First-principles data

We ran PET-OMat-S (machine-learned potential) on V₈Ru₃Pd (No. 123) and found that its formation enthalpy is -0.2 eV atom⁻¹.
We ran SevenNet-0+D3(BJ) (machine-learned potential) on ScIn₆GaN₈ (No. 156) and found that its frequency of the lowest Γ-point optical mode (negative values denote imaginary frequencies) is 34.77 1/cm.
We ran GGA-PBEsol on Rb4MoS4 (P-43m) and found that its magnetic moment per atom is 0.2 μ_B/atom.
We ran MEAM (force field) on 4H-Ag (P63/mmc) (-1% uniaxial strain along [11-20]) and found that its atomic volume is 17 Å^3/atom. When unstrained Ag (P63/mmc) is measured, the volume is 18.04 Å³/atom (diffraction).
When C₁₆H₆N₄O₄ (No. 4) (under 1.5 GPa) is calculated with r²SCAN+D3(BJ), the frequency of the lowest Γ-point optical mode (negative values denote imaginary frequencies) is 33.43 1/cm.
We ran LDA on Fe7InN2 (P4/mmm) (remark: doubtful: it includes the strain energy of another functional's geometry) and found that its formation enthalpy is -0.3 eV atom⁻¹.
We ran HISS+SOC on C₄H₄GaI₃N₂ (No. 2) (-3.6% biaxial strain parallel to (010)) and found that its theoretical smallest direct gap is 3.473 eV.
We ran HSE06 on InGa3N2As2 (Cm) (at 3 GPa) and found that its DOS within ~0.2 eV of EF is 0.045 states/eV per atom.
We ran r²SCAN on Ag₂CdZn₃Ga₂S₈ (No. 1) (under 4 GPa) and found that its atomic volume is 20 Å^3/atom.
We ran AM05 on β-Nb₂C (No. 162) (under 6 GPa) and found that its theoretical band-gap energy is 0.0 eV. When NbC0.5 (alloy, orthorhombic) at ambient pressure is measured, the band gap is 0 eV (a metal, no gap).
When Sr2Zn3Ga4Si (P-4m2) (-1.6% biaxial strain in the (001) plane) is calculated with r²SCAN (remark: doubtful), the DOS within ~0.2 eV of EF is 0.340 states/eV per atom and the strain energy Es is 3.510 meV per atom.
We ran r²SCAN on Ag₂Ta₂Se₅S (No. 8) (-1% [010] uniaxial strain) and found that its atomic volume is 21 Å^3/atom.
We ran r²SCAN on BaCuO₆I (No. 149) and found that its DOS within ~0.4 eV of EF is 0.537 states/eV per atom.
When CoFeAl (No. 107) is calculated with SevenNet-l3i5 (machine-learned potential) (remark: doubtful: it relaxed to a cell whose proportions differ from the given one's by over 8%), the G_VRH is 34.84 GPa, the E_Hill is 96.86 GPa, the C11 is 160.8 GPa, the C12 is 158.3 GPa, the C13 is 131.0 GPa and the C33 is 164.0 GPa.
We ran GGA-PBEsol on Ca₃NiMnO₆ (No. 167) (-2.4% biaxial strain parallel to (112̄0)) (remark: not the ground state) and found that its strong-absorption onset (α = 10 μm⁻¹) is 2.918 eV, its reflectivity R(λ = 589 nm) is 18.93 %, its index of refraction at 589 nm is 2.527, its extinction coefficient k at 589 nm is 0.168, its index of refraction at 193 nm is 2.022 and its extinction coefficient k at 193 nm is 1.052.
We ran GGA-PBEsol on L10 NiFe (+2.25% [110] uniaxial strain) and found that its DOS within ~0.2 eV of EF is 0.649 states/eV per atom, its average Fermi velocity is 4.558 10⁵ m/s, its degree of spin polarisation around EF is -31.59 %, its largest local magnetic moment (spin contribution) is 2.559 μB, its strain energy Es is 2.454 meV per atom and its uniaxial stress (+ tensile, − compressive) is 3.378 GPa. In experiments on unstrained Fe0.5Ni0.5 (alloy, Fm-3m), the ordered moment is 2.54 μB (single crystal, for Fe, 300 K, disordered, neutron scattering).
We ran r²SCAN on Nb₅CoZn₄ (No. 123) (in the Hf₅CoZn₄ lattice) and found that its magnetic moment per atom is 0.2 μ_B/atom.
When Lu₂AlNbO₇ (No. 8) is calculated with r²SCAN, the formation enthalpy is -3.5 eV atom⁻¹.
We ran HSE06 on CdHg₃MgTe₅ (No. 160) and found that its theoretical band-gap energy is 0.5 eV.
When Mo₄CoRh (No. 216) is calculated with HSE06, the atomic volume is 15 Å^3/atom.
We ran GGA-PBEsol on Al₅As₂Sb₃ (No. 166) (-1% [0001] uniaxial strain) and found that its atomic volume is 21 Å^3/atom.
We ran HSE06 on AgAu₃Hg₄S₄ (No. 2) and found that its lattice constant a is 6.588 Å, its unit cell dimension b is 7.045 Å, its c-axis lattice parameter is 7.591 Å, its density is 8.628 g/cm3, its average nearest-neighbour interatomic distance is 2.359 Å and its distance from mercury to the closest atom in its first coordination shell is 2.429 Å.
We ran AM05 on ZrNbCN (Pmma) and found that its DOS within ~0.2 eV of EF is 0.241 states/eV per atom.
We ran TM on Pb₂TiO₄ (No. 139) (under 9 GPa) and found that its atomic volume is 13 Å^3/atom.
We ran PET-OMat-S (machine-learned potential) on Cu₂Co₃In₃ (No. 189) (remark: without LO-TO splitting) and found that its highest Γ-point phonon frequency is 235 1/cm.
When Y₃O₂ (No. 166) is calculated with GGA-PBEsol, the atomic volume is 17 Å^3/atom.
When Ca₂VO₄ (No. 122) ((001)-layered antiferromagnetic order) is calculated with r²SCAN, the largest local magnetic moment (spin contribution) is 0.894 μB, the median energy of optical excitations is 7.710 eV and the energy difference E − EFM (reference initialized as FM) is -5.33 meV per V atom.
We ran MVS on C49 ZrSi₂ (+0.75% [100] uniaxial strain) (remark: doubtful: the k-mesh, or the interpolation on it, may be too coarse) and found that its DOS within ~0.2 eV of EF is 0.227 states/eV per atom.
We ran PET-OMat-S (machine-learned potential) on Mg2SnO4 (C2/m) (-0.75% uniaxial strain along [100]) and found that its strain energy Es is 0.316 meV per atom and its uniaxial stress (+ tensile, − compressive) is -1.133 GPa.
When LiBa₂RuO₆ (No. 139) (in the LiSr₂RuO₆ lattice) is calculated with GGA-PBEsol, the theoretical band-gap energy is 0.0 eV.
When MgRh₆Ni (No. 12) is calculated with GGA-PBEsol (remark: doubtful: the average over energy may be far from the value at the Fermi level itself, and can even change the other way), the DOS within ~0.2 eV of EF is 1.229 states/eV per atom.
We ran MACE-MPA-0 (machine-learned potential) on CrRu₄ (No. 87) (remark: without LO-TO splitting) and found that its highest Γ-point phonon frequency is 187 1/cm.